Compound & Symmetry & Method & Remark & Atomic volume [Å³/atom] & lab value \\
\hline
cubic Laves phase LaRh$_{2}$ & - & hybrid DFT (HSE06) & - & 18.4 & volume 18.49 Å³/atom (diffraction) \\
wurtzite InN & P63mc & r2SCAN, at 300 K with vibrations & - & 15.7 & volume 15.39 Å³/atom (diffraction) \\
hafnium germanide Hf$_{3}$Ge$_{2}$ & P4/mbm & vdW-DF3-opt2 & - & 18.6 & - \\
fluorite-type lutetium dihydride & Fm$\bar{3}$m & r2SCAN0 & - & 10.5 & volume 10.62 Å³/atom (diffraction) \\
A15 Mo3Ga & Pm-3n & PBE0 & - & 14.8 & volume 15.05 Å³/atom (2 K, diffraction) \\
scheelite lithium yttrium tetrafluoride & - & r2SCAN+rVV10 & - & 11.8 & volume 11.93 Å³/atom (diffraction) \\
rock-salt chromium(III) nitride & - & PET-OMATPES (a learned potential that was trained on r2SCAN), at its own relaxed structure and not DFT's & - & 9.2 & volume 8.92 Å³/atom (diffraction) \\
cyanospinel potassium cadmium cyanide & - & BEEF-vdW & - & 25.6 & volume 24.06 Å³/atom (diffraction) \\
antifluorite dirubidium sulfide & Fm$\bar{3}$m & DFT (r2SCAN) & - & 39.1 & volume 37.31 Å³/atom (diffraction) \\
Tl3VS4 & I-43m & DFT (PBEsol) & - & 25.8 & volume 26.41 Å³/atom (diffraction) \\
Zn$_{2}$MoO$_{4}$(TeO$_{3}$) & P2$_{1}$ & hybrid DFT (HSE06) & - & 14.6 & volume 14.14 Å³/atom (293 K, diffraction) \\
yttrium nickel silicide YNiSi$_{3}$ & Cmmm & vdW-DF2 & - & 17.5 & YNiSi3 (Amm2): volume 16.59 Å³/atom (diffraction) \\
D022 niobium trialuminide & - & PET-OMATPES (a learned potential that was trained on r2SCAN), at its own relaxed structure and not DFT's & - & 15.8 & - \\
thallium gallium ditelluride & I4/mcm & AM05 & - & 30.3 & volume 30.48 Å³/atom (diffraction) \\
δ-hafnium(III) nitride & - & BLYP & - & 12.1 & volume 11.53 Å³/atom (diffraction) \\
monoclinic CuO & C2/c & vdW-DF-cx & - & 10.8 & volume 10.13 Å³/atom (diffraction) \\
Ag3VO4 & C2/c & rev-vdW-DF2 & - & 14.5 & volume 14.58 Å³/atom (100 K, diffraction) \\
CsCl-type ScIr & - & PBE0 & - & 16.5 & volume 16.48 Å³/atom (diffraction) \\
monoclinic germanium monophosphide & C2/m & revPBE & it relaxed far from the starting structure & 33.6 & volume 20.75 Å³/atom (90 K, diffraction) \\
rock-salt silver monochloride & - & DFT (r2SCAN) & - & 21.3 & volume 21.33 Å³/atom (diffraction) \\
orthorhombic potassium tetrathioantimonate & - & r2SCAN+D4 & - & 28.8 & volume 29.12 Å³/atom (diffraction) \\
rock-salt hafnium(IV) carbide & Fm$\bar{3}$m & revPBE & - & 12.7 & - \\
Cs$_{2}$SnP$_{2}$Se$_{6}$ & P2$_{1}$/c & r2SCAN0 & - & 34.6 & volume 32.97 Å³/atom (293 K, diffraction) \\
Bi2Fe4O9 & Pbam & B3LYP & - & 14.2 & volume 13.34 Å³/atom (diffraction) \\